Calculated properties

crystal  space group  functional  bulk modulus K [GPa]  experimental value
PrP5  P2_1/m, no. 11  DFT-r2SCAN  64  -
Sc6TeSe5  C2/m, no. 12  DFT-r2SCAN  81  -
HP-Bi2O3  -  DFT-r2SCAN  42  bulk modulus = 32.8 GPa (equation of state from high-pressure diffraction)
Cs2SnSb2S6  P-3, no. 147  r²SCAN+rVV10  31  -
Pd2Cu5Ga  Pbam, no. 55  DFT-r2SCAN  166  -
Ti4InAlN2  P-3m1, no. 164  r²SCAN+rVV10  165  -
Ca2MgBi2  Cmc2_1, no. 36  DFT-r2SCAN  32  -
K2NaMoF6  Fm-3m, no. 225  r²SCAN+U  48  -
Sm3Mg2In  P-3m1  DFT-r2SCAN  47  -
Ti3Sn  Pm-3n, no. 223  DFT-r2SCAN  116  -
rocksalt BeTe  -  DFT-r2SCAN  68  BeTe (zinc blende (B3), F-43m): bulk modulus = 66.8 GPa (powder, 300 K)
MnFeGe  P-3m1, no. 164  DFT-r2SCAN  96  -
ZrMoGe  Pnma, no. 62  DFT-r2SCAN  179  -
RbCuPdSe5  P2_1/m, no. 11  DFT-r2SCAN  26  -
Hf2MoIr  Fm-3m, no. 225  DFT-r2SCAN  201  -
La3CSb  Cmcm, no. 63  DFT-r2SCAN  57  -